YCoGe2 [Cmcm] was studied in r2SCAN meta-GGA, where its average Bader charge of Y equals 1.71 e, its average Bader charge of Co equals -0.58 e and its average Bader charge of Ge equals -0.57 e. Within r2SCAN+rVV10, RbTlCdSe2 [C2/m] is found to have a normalized first moment of the occupied Cd 4d projected density of states about the VBM of -8.17 eV, an occupation n_4p per Se atom of 5.0 and a normalized first moment of the occupied Se 4p projected density of states about the VBM of -1.78 eV. La2Pd2Pb [P4/mbm] was studied in r2SCAN meta-GGA, where its average Bader charge of La equals 1.46 e, its average Bader charge of Pd equals -1.11 e and its average Bader charge of Pb equals -0.71 e. NbPd3Pt4 [I4/mmm] was studied in r2SCAN meta-GGA, where its formation energy equals -0.40 eV/atom. Within r2SCAN meta-GGA, CuCdCr4Se8 [F-43m] is found to have a formation energy of -0.76 eV/atom. Hf2FeIr9 [P4/mmm] was studied in r2SCAN meta-GGA, where its magnetic moment equals 0.25 Bohr magnetons per atom. Within r2SCAN+U+rVV10, RbCo2CrCl8 [R-3] is found to have a magnetic moment on the cobalt atom of 2.55 μB and a magnetic moment on the chromium atom of -2.72 μB. Within r2SCAN meta-GGA, YPtZn2Al [Imm2] is found to have an EFG Vzz (Y) of 7.54 ×10²¹ V/m², an Y quadrupolar asymmetry parameter ηQ of 0.02, an EFG Vzz (Al) of -1.25 ×10²¹ V/m², an Al quadrupolar asymmetry parameter ηQ of 0.70, a magnitude of e²qQ/h at the Al site of 4.43 MHz and a highest zero-field quadrupole resonance frequency of the Al nuclei of 1.23 MHz. Within r2SCAN+U, CaFeTeO6 [P-31c] is found to have a magnitude of the spin contribution to the iron magnetic moment in the presence of SOC of 3.39 μB and a net spin moment μS from a spin-orbit calculation of 4.00 μB per formula unit. NaYMgCl6 [P-31c] was studied in r2SCAN+rVV10, where its average Bader charge of Na equals 0.89 e, its average Bader charge of Y equals 2.19 e, its average Bader charge of Mg equals 1.74 e and its average Bader charge of Cl equals -0.80 e. Within r2SCAN meta-GGA, SrZnAl2 [Cmcm] is found to have a reflectivity at 450 nm of 60 %, a reflectivity at 550 nm of 57 %, a reflectivity at 633 nm of 56 % and a reflectivity at 650 nm of 56 %. Within r2SCAN+rVV10, C7H15N3O6 [P1] is found to have an effective mass of electrons of 7.30 m₀. ScCo2CP [Cmcm] was studied in r2SCAN meta-GGA, where its NN Co–C separation equals 1.75 Å, its NN Co–P separation equals 2.21 Å and its NN Sc–C separation equals 2.39 Å. La6Pd2Al [Immm] was studied in r2SCAN meta-GGA, where its occupation n_5d per La atom equals 2.2, its occupied La 5d band centre relative to EF equals -1.48 eV, its occupation n_4f per La atom equals 0.1, its occupied La 4f band centre relative to EF equals -1.51 eV, its occupation n_4d per Pd atom equals 9.1 and its occupied Pd 4d band centre relative to EF equals -3.70 eV. Within r2SCAN meta-GGA, trirutile MgSb2O6 is found to have a B/G of 1.75, a longitudinal speed of sound of 7.43 km s⁻¹, a sound velocity vT (shear mode) of 4.23 km s⁻¹, an average sound velocity of 4.71 km s⁻¹, a Debye temperature θD of 626 K and a minimum phonon thermal conductivity of 1.8 W/mK. Within r2SCAN+rVV10, Rb3NaPa3Se8 [R-3m] is found to have a magnetic moment of 0.20 Bohr magnetons per atom. Within r2SCAN meta-GGA, Ti2InC [R-3m] is found to have an occupation n_3d per Ti atom of 2.8, an occupied Ti 3d band centre relative to EF of -2.33 eV, an occupation n_5s per In atom of 1.2, an occupied In 5s band centre relative to EF of -5.58 eV, an occupation n_5p per In atom of 2.4 and an occupied In 5p band centre relative to EF of -2.91 eV. Within r2SCAN meta-GGA, SrCa2La [R-3m] is found to have a ρ × λ (worst axis) of 44.8 ×10⁻¹⁶ Ω m². Within r2SCAN meta-GGA, Sc2RhSn6 [Cmmm] is found to have a C44 of 38.7 GPa, a C55 of 48.6 GPa and a C66 of 41.7 GPa. Sr2HoOsO6 [C2/m] was studied in r2SCAN meta-GGA, where its average volume per atom equals 13.7 Å^3/atom. Within r2SCAN meta-GGA, LaY5Au4 [P4/mmm] is found to have a NN Y–Au separation of 3.04 Å and a La–La nearest-neighbor distance of 3.59 Å. Within r2SCAN+rVV10, TaV3Te8 [R-3m] is found to have a Fermi-level DOS including spin-orbit effects of 0.47 per eV per atom. BaMo(PO4)2 [P-3] was studied in r2SCAN+U, where its average volume per atom equals 13.6 Å^3/atom. When BaMo(PO4)2 (C2/m) is measured, the volume is 14.06 Å³/atom (diffraction). BiCrCl6 [C2] was studied in r2SCAN+U+rVV10, where its effective mass of electrons in the layer plane equals 12 m₀, its DOS effective mass md* of the conduction band equals 9.0 m₀, its conduction band effective density of states Nc at 300 K equals 6.8e+20 per cm³, its ΔE to next CB (same spin) equals 0.01 eV, its hole effective mass mh* equals 6.4 m₀ and its in-plane hole effective mass m*h,∥ equals 7.2 m₀.